PET-OMat-S (machine-learned potential) run on LiAlTe2 (R-3m) finished: cell volume per atom = 24.8 Å3/atom
LDA run on rhombohedral ScGaZnO₄ (R3m, #160) finished: cell volume per atom = 11.0 Å3/atom
PBE0@PBE run on InGaAl4Sb6 (P3m1) finished: theoretical band-gap energy = 1.55 eV
PET-OMat-S (machine-learned potential) run on Si2GeSn (R3m) (remark: without LO-TO splitting) finished: highest optical phonon frequency at Γ = 422 cm^-1
HSE06@PBE run on tetragonal YTaO₄ (P4̄m2, #115) finished: theoretical band-gap energy = 4.39 eV [lab value: YTaO4 (phase not stated): optical gap = 5.0 eV (luminescence excitation spectrum)]
PBE+D3 run on trigonal Mg₃P₂ (P3̄m1, #164) (remark: without LO-TO splitting) finished: highest optical phonon frequency at Γ = 346 cm^-1
PBEsol run on β-MoSi2 (P6222) finished: cell volume per atom = 13.3 Å3/atom [lab value: MoSi2 (I4/mmm): volume = 13.42 Å³/atom (diffraction)]
PBEsol run on LiCo6P4 (P-6m2) finished: E_form = -0.73 eV/atom